crystal, space group, case, experimental value, method, remark, result
Co5Ag2Cu, #156, -, -, MACE-MPA-0 (machine-learned potential), -, lowest optical phonon at the zone centre (negative if imaginary) 35.03 cm⁻¹
Pb2HfTiO6, #160, +0.5% equibiaxial strain in (11-20), -, PET-OMat-S (machine-learned potential), -, "energy relative to the unstrained cell 0.416 meV/atom; mean in-plane stress, positive in tension 0.972 GPa"
L12 NiPt3, #221, -3.6% equibiaxial strain in (110), -, MEAM (force field), -, "energy relative to the unstrained cell 39.43 meV/atom; mean in-plane stress, positive in tension -12.32 GPa"
La5Pb3, #193, +1.2% equibiaxial strain in (0001), -, PET-MAD-S 1.6 (machine-learned potential), -, volume 35.5 Å³ per atom
TiTaW2, P-3m1, "+2% uniaxial strain along [11-20], other dimensions held", -, DFT (PBE), -, calculated band gap 0.00 eV
NaLiTaNbO6, #146, -, -, MACE-MPA-0+D3(BJ) (machine-learned potential), -, volume 12.1 Å³ per atom
TaN, #194, -, -, DFT (r2SCAN), -, density of states within about 0.2 eV of the Fermi level 0.146 states/eV per atom
In2Ga2S3Se, #6, -, -, DFT (PBE), -, electron effective mass 0.48 electron masses
TaNiSi, #216, -, -, PET-OMat-S (machine-learned potential), -, shear modulus (Hill average) 65.13 GPa; Young's modulus (Hill average) 175.9 GPa; elastic constant C11 277.8 GPa; elastic constant C12 155.6 GPa; elastic constant C44 67.97 GPa; Poisson's ratio (Hill average) 0.351
ordered Ge2.5Si0.5N4, #6, -, -, rev-vdW-DF2, -, calculated smallest direct gap 2.541 eV
GaAl5N3P3, #8, -0.5% equibiaxial strain in (001), -, DFT (PBEsol), -, "energy relative to the unstrained cell 0.409 meV/atom; mean in-plane stress, positive in tension -0.839 GPa"
ScBN2, #187, lattice fixed to that of AlBN2, -, DFT-LDA, -, density of states within about 0.2 eV of the Fermi level 0.438 states/eV per atom; mean Fermi velocity 2.500 10⁵ m/s
MnZrO3, #161, -, -, PBE+U, -, largest spin moment on one atom 4.590 μB
Au2CuInBi, #156, -, -, PW91, -, density of states within about 0.2 eV of the Fermi level 0.371 states/eV per atom
Cs2CrS2, #72, -, -, DFT (PBEsol), -, lattice constant a 7.095 Å; lattice constant b 13.84 Å; lattice constant c 6.381 Å; density 4.050 g/cm³; mean distance to the nearest neighbour 2.828 Å
Hf2S2SeTe, -, sheet, -, DFT (r2SCAN), -, ionization energy 5.20 eV
high-temperature cubic Ni3Sn, -, -, -, DFT (PBE), -, density of states within about 0.2 eV of the Fermi level 0.755 states/eV per atom; mean Fermi velocity 4.385 10⁵ m/s
Sc2YInO6, Cm, -, -, DFT (PBEsol), -, volume 13.0 Å³ per atom
α-WO3, #129, -2% equibiaxial strain in (001), "unstrained WO3 (P21/c): smallest direct gap = 3.5 eV (direct optical gap, photoelectrochemical)", HSE06@PBE, -, calculated smallest direct gap 2.228 eV
Mg3Zn5S4Se4, #6, "uniaxially strained by +1.5% along [010], zero transverse strain", -, PBE+D3, -, calculated band gap 1.86 eV
CdZn5STe5, #156, -, -, rev-vdW-DF2, doubtful: it includes the strain energy of another functional's geometry, formation energy -0.43 eV per atom
ordered Sn0.75Si0.25O2, #65, +2% equibiaxial strain in (100), -, DFT (PBE), -, electron effective mass 0.18 electron masses
Zn4SnSe4Te, #160, -, -, DFT (PBE), -, volume 30.7 Å³ per atom
rhombohedral Sb, -, -, "highest zone-centre phonon = 155.8 cm⁻¹ (single crystal, 7 K, femtosecond pump-probe reflectivity)", PET-OMat-S (machine-learned potential), without LO-TO splitting, highest zone-center phonon 149 cm⁻¹